Simulation summary

compound & symmetry & case & method & remark & magnetic moment [μB/atom] & measured \\
\hline
trigonal ordered MnS₀.₅Se₀.₅ & #156 & - & PBEsol & not the ground state & 2.45 & - \\
tetragonal Mn₂NiGaN & #123 & - & PW91 & - & 0.65 & - \\
Na2LiNi3O6 & P-1 & -1.5% biaxial strain in the (010) plane & HSE06 & - & 0.25 & - \\
orthorhombic PdNi₂ & #71 & ↑↓↑↓ spin stacking of (110) planes & PBE & - & 0.00 & - \\
Fe2Pt2PdNi & Cm & - & LDA & - & 1.23 & - \\
perovskite-type CdVO₃ & - & - & revTPSS & - & 0.20 & - \\
tetragonal KTl₂Mn₂F₇ & #139 & - & r2SCAN & - & 0.00 & - \\
orthorhombic RbGdHgSe₃ & #63 & - & PBE+U & - & 1.17 & - \\
monoclinic Co₅PdNi & #8 & +2% biaxial strain parallel to (001) & BLYP & - & 1.35 & - \\
hexagonal ordered Ta₀.₅Nb₀.₅MoCo₆ & #187 & +1% biaxial strain parallel to (0001) & LDA & - & 0.00 & - \\
tetragonal La₂TiFeO₆ & #123 & at 5 GPa & PBEsol & doubtful & 0.14 & - \\
RbNiCl3 & P63/mmc & - & revPBE & - & 0.40 & - \\
PdCoNi2 & F-43m & - & LAK & - & 0.94 & - \\
orthorhombic WCo₇ & #25 & (100) biaxial strain, ε∥ = +1.5%, ε⊥ = 0 & PBE & - & 1.13 & - \\
tetragonal MnCo₇ & #123 & - & LDA & - & 1.76 & - \\
Fe2Ni & Cmme & - & r2SCAN & - & 1.97 & - \\
CoFePtNi & Pmmm & - & r2SCAN+rVV10 & - & 1.50 & Fe0.25Co0.25Ni0.25Pt0.25 (alloy, Fm-3m): saturation moment per atom = 1.464 μB (magnetization isotherm at 50 K) \\
hexagonal Mn₃Fe₃Ge₂ & #187 & - & PBE & - & 1.31 & - \\
rhombohedral NaFeO₂ & #166 & [0001] axis strained uniaxially by +0.8% & LDA & - & 0.25 & - \\
monoclinic FeNi₃Ge₂O₈ & #14 & - & PBE+U & - & 0.00 & - \\
rhombohedral CdMn₃Te₄ & #160 & - & PBE & - & 1.88 & - \\
Ca2Mn2N & P4/mmm & +0.5% biaxial strain in the (001) plane & PBEsol & - & 0.00 & - \\
NbTiV2O8 & Pm & - & r2SCAN & - & 0.25 & - \\
tetragonal Li₂MnF₆ & #136 & - & PBEsol & - & 0.33 & - \\
Mn₂SbPSe₆ & - & free-standing 2D crystal & PBE & not the ground state & 0.81 & - \\
tetragonal SbMnO₃ & #107 & - & rev-vdW-DF2 & - & 0.00 & - \\
monoclinic Na₃CrCo₂O₆ & #12 & - & PBE+U & - & 0.25 & - \\
monoclinic Mn₄Sn₂O₉F₂ & #12 & - & r2SCAN & - & 0.71 & - \\
rhombohedral FePdNi₂ & #160 & - & AM05 & - & 1.09 & - \\
monoclinic Sr₄Mn₉O₁₇ & #5 & - & r2SCAN & - & 1.23 & - \\
Fe3PdN & Pm-3m & on the lattice of Fe3NiN & PBEsol & - & 1.50 & - \\
MnCoNiGe & F-43m & - & PBE & - & 1.17 & MnCoNiGe (alloy, Fm-3m): saturation moment per atom = 1.025 μB (5 K, magnetisation isotherm to 50 kOe) \\